DFT results

Formula	Space group	Case	observed	Theory	Remark	Result
Ca$_{2}$CuSi	Fm-3m, cubic	with the lattice vectors of Ca$_{2}$AgSi	-	TM	-	calculated E$_{g}$ 0.0 eV
FrCs$_{3}$Br$_{4}$	Cmmm, orthorhombic	biaxially strained by -2.25% in the (010) plane, cell otherwise fixed	-	r2SCAN+D3(BJ)-ATM	without LO-TO splitting	highest phonon wavenumber at q = 0 (without LO–TO splitting) 93 cm^-1
In2Al2PAs3	P-4m2	-	-	DFT-HSE06	-	a-axis length 4.128 Å; unit cell dimension c 11.69 Å; crystallographic density D$_{x}$ 4.496 g/cc; average distance from each atom to its closest neighbor 2.502 Å; shortest P nearest-neighbour distance 2.547 Å; longest P bond length in the first coordination shell 2.547 Å
ScPt$_{2}$Ga	P6$_{3}$/mmc, hexagonal	-	-	DFT-PBEsol	-	DOS within ~0.2 eV of E$_{F}$ 0.566 states/eV per atom; G$_{Hill}$ 49.55 GPa; Hill-averaged Young's modulus 135.3 GPa; C11 240.3 GPa; C12 157.1 GPa; C13 117.2 GPa
Na$_{4}$Br$_{3}$I	I-42m, tetragonal	-	-	PET-OMat-S (machine-learned potential)	-	bulk modulus K 13 GPa
MgWRh$_{2}$	P4/mmm, tetragonal	under biaxial strain of +1.5% in the (100) plane	-	PBEsol+DMFT	-	calculated E$_{g}$ 0.0 eV
BN	F-43m	-	density 3480 kg/m³ (cubic (β)), a = 3.616 Å (cubic, 300 K)	r2SCAN+rVV10	-	crystallographic density D$_{x}$ 3.513 g/cc; average distance from each atom to its closest neighbor 1.562 Å; a-axis length 3.607 Å; shortest interatomic distance involving B 1.562 Å
Zr$_{2}$NiSi$_{2}$	Immm, orthorhombic	-	-	DFT-r2SCAN	without LO-TO splitting	highest phonon wavenumber at q = 0 (without LO–TO splitting) 387 cm^-1
Rb$_{4}$I$_{3}$BrF$_{4}$	Amm2, orthorhombic	-	-	MACE-MPA-0+D3(BJ) (machine-learned potential)	-	mean atomic volume 29 Å³/atom
LaAuGa$_{2}$	R-3m, rhombohedral	under biaxial strain of +1.5% in the (0001) plane	-	DFT-HSE06	without LO-TO splitting	highest phonon wavenumber at q = 0 (without LO–TO splitting) 168 cm^-1
Al$_{2}$NP	R3m, rhombohedral	under biaxial strain of -1.2% in the (0001) plane	-	vdW-DF-C09	-	mean atomic volume 15 Å³/atom
WMoO$_{4}$	Imm2, orthorhombic	-	-	PBEsol+DMFT	-	calculated E$_{g}$ 0.0 eV
Tl$_{3}$SbSe$_{3}$	R3m, rhombohedral	-	-	DFT-PBEsol	-	hole eff. mass (directional harmonic avg.) 0.300 mₑ; G$_{Hill}$ 8.88 GPa; Hill-averaged Young's modulus 23.58 GPa; C11 36.78 GPa; C12 13.42 GPa
2H-molybdenum ditelluride	-	under biaxial strain of -1% in the (0001) plane	unstrained MoTe2 (2H hexagonal, P63/mmc): band gap 0.83 eV	DFT-HSE06	-	calculated E$_{g}$ 1.2 eV
Be$_{2}$Ge$_{2}$PBi$_{2}$As	P1, triclinic	-	-	DFT-PBEsol	-	max. Γ phonon freq. (computed cell) 595.8 cm^-1; excess enthalpy over a mechanical mixture of C2 Be$_{2}$Ge$_{2}$PAs$_{3}$ and C2 Be$_{2}$Ge$_{2}$PBi$_{3}$ 8.105 meV/atom
TaPdCu	P-6m2	-	-	r2SCAN+rVV10	-	enthalpy of formation -0.2 eV/atom